According to r²SCAN, WAlO4 (Cmmm) has an average volume per atom of 9.9 Å³/atom. Experimentally, WAlO4 (C2/m) has a volume of 9.78 Å³/atom (diffraction).